compound  symmetry  case  theory  result  expt.
TaW5  Cmmm  -  r2SCAN  unit-cell parameter a 4.504 Å; b lattice parameter 9.573 Å; lattice constant c 4.504 Å; ρ_calc 18.81 g/cm3; avg. NN distance rNN 2.749 Å; minimum first-shell distance around W 2.737 Å  -
HfZrCrMo₃  No. 160  -  r2SCAN  unit-cell parameter a 5.314 Å; lattice constant c 12.72 Å; ρ_calc 9.762 g/cm3; avg. NN distance rNN 2.762 Å  -
Nb3CO2  Amm2  -  r2SCAN  unit-cell parameter a 2.981 Å; b lattice parameter 9.442 Å; lattice constant c 5.061 Å; ρ_calc 7.524 g/cm3; avg. NN distance rNN 2.089 Å; average distance between O and its 5 nearest neighbours 2.208 Å  -
B₃NP₂  No. 44  -  PBEsol  unit-cell parameter a 2.991 Å; b lattice parameter 9.011 Å; lattice constant c 4.234 Å; ρ_calc 3.154 g/cm3; avg. NN distance rNN 1.714 Å  -
MgZnSe2  P3m1  -2% uniaxial strain along [0001]  r2SCAN  unit-cell parameter a 4.124 Å; lattice constant c 6.588 Å; ρ_calc 4.238 g/cm3; avg. NN distance rNN 2.477 Å; minimum first-shell distance around Zn 2.444 Å; maximum distance from Zn to its first-shell neighbors 2.494 Å  -
W₃Se₂Te₄  No. 156  -  r2SCAN+rVV10  unit-cell parameter a 3.451 Å; lattice constant c 21.48 Å; ρ_calc 9.140 g/cm3; avg. NN distance rNN 2.660 Å  -
Ga₂SeTe₂  No. 44  -  r2SCAN  unit-cell parameter a 4.149 Å; b lattice parameter 12.22 Å; lattice constant c 5.970 Å; ρ_calc 5.198 g/cm3; avg. NN distance rNN 2.473 Å; minimum first-shell distance around Te 2.649 Å  -
VTaCSe₂  No. 156  -  r2SCAN+D3(BJ)  unit-cell parameter a 3.224 Å; lattice constant c 8.870 Å; ρ_calc 8.355 g/cm3; avg. NN distance rNN 2.310 Å; minimum first-shell distance around Se 2.501 Å; maximum distance from Se to its first-shell neighbors 2.594 Å  -
alpha-AgGaO2  R-3m  -3% uniaxial strain along [0001]  r2SCAN  unit-cell parameter a 3.015 Å; lattice constant c 18.07 Å; ρ_calc 7.339 g/cm3; avg. NN distance rNN 2.005 Å; minimum first-shell distance around Ag 2.047 Å; maximum distance from Ag to its first-shell neighbors 2.047 Å  unstrained AgGaO2 (3-layer polytype, R-3m): a = 2.989, c = 18.523 Å (powder XRD)
Pd₃Ag  No. 221  -  r2SCAN  unit-cell parameter a 3.952 Å; ρ_calc 11.49 g/cm3; avg. NN distance rNN 2.794 Å  -
rock-salt SrS  Fm-3m  -  r2SCAN  unit-cell parameter a 6.043 Å; ρ_calc 3.602 g/cm3; avg. NN distance rNN 3.022 Å; average distance between S and its 6 nearest neighbours 3.022 Å  a = 6.02 Å, density 3.643 g/cm³
caesium nitrite  No. 38  -  r2SCAN  unit-cell parameter a 3.856 Å; b lattice parameter 7.053 Å; lattice constant c 6.009 Å; ρ_calc 3.636 g/cm3; avg. NN distance rNN 1.745 Å  CsNO2 (cubic, Pm-3m): density 3.5 g/cm³